First-principles data

1. tetragonal Mo5Si3 [I4/mcm]: DFT-PBEsol shear modulus 130 GPa, Young's modulus 334 GPa; vs measured: shear modulus 126 GPa (single crystal, average of single-crystal elastic constants), Young's modulus 323 GPa (single crystal, average of single-crystal elastic constants)
2. Li3Mg5PbBi3 [R3m]: DFT-r2SCAN volume 26.2 Å³ per atom
3. tribarium silicate [I4/mcm]: G₀W₀@r²SCAN theoretical band gap by G0W0 5.69 eV
4. wurtzite-derived Mg2SbN3 [Cmc2_1], neutral N monovacancy, N-rich: DFT-r2SCAN formation energy 1.58 eV
5. CdGaSbTe [Pmn2_1]: DFT-r2SCAN volume 31.8 Å³ per atom
6. Ga3Rh(NO2)4(NO3)16 [P1]: r²SCAN+rVV10 shear modulus 8 GPa, Young's modulus 21 GPa
7. molybdenum nickel boride [Immm]: DFT-r2SCAN volume 10.2 Å³ per atom; vs measured: volume 10.23 Å³/atom (diffraction)
8. LaZnSn [P6_3/mmc]: DFT-HSE06 theoretical band gap 0.00 eV
9. NbOBr2Cl [P-42_1m]: evGW0 from r²SCAN least direct gap by evGW0 4.21 eV
10. CuPtPS2 [Cmc2_1]: an optimally tuned hybrid (PBE-based) tuned share of exact exchange at short range 23.1 %, spread of the Wannier function that it's tuned on 0.88 Å²
11. Ra2AuScO4 [P4/mmm]: DFT-HSE06 theoretical band gap 3.18 eV
12. Ca3CoRhO6 [C2/c]: r²SCAN+U (remark: the magnetic order is undecided) largest atomic moment 2.65 μB, magnetisation 0.00 T, lead of parallel spins over the best other order -1 meV per magnetic atom; vs measured: Ca3CoRhO6 (R-3c): ordered moment 3.7 μB (for Co, along c, ordered trigonal prismatic Co site, neutron diffraction), saturation moment per atom 0.3636 μB (in a saturating field, field-induced saturation magnetisation)
13. Cu5Ge2 [Cmcm], F at an interstitial site: DFT-r2SCAN (remark: with the framework broken) binding energy of one added F atom 1.46 eV
14. B-Ta2O5 [C2/c], (111) surface: DFT-r2SCAN ionization energy 7.63 eV
15. CuIn5Te8 [C2]: DFT-HSE06 magnetic moment 0.00 μB per atom
16. CrZrSbO6 [P4_2nm]: DFT-HSE06 theoretical band gap 4.30 eV
17. CaMgCu4 [F-43m], (110) surface: DFT-r2SCAN work function 3.57 eV
18. Ru2TiGe [Fm-3m], (100) surface: DFT-r2SCAN surface energy 2.85 J/m²
19. L12 NbRu3 [Pm-3m]: DFT-r2SCAN shear modulus 137 GPa, Young's modulus 354 GPa
20. BaZrTeO6 [P-31c], (11-24) surface: DFT-r2SCAN surface energy 0.84 J/m²
21. Ta3Ge2 [P4/mbm]: DFT-r2SCAN theoretical band gap 0.00 eV
22. USn3 [Pm-3m]: DFT-r2SCAN density 9.67 g/cm³, energy above competing phases -7 meV/atom, cohesive energy 4.06 eV/atom, states at Fermi level 0.75 per eV per atom; vs measured: density 9.95 g/cm³ (L12)
23. MnCo4Ga3 [Pmmm], (001) surface: DFT-r2SCAN adsorption energy of O by r2SCAN 0.068 eV
24. AgV2O6 [P-1]: r²SCAN+U theoretical band gap 0.36 eV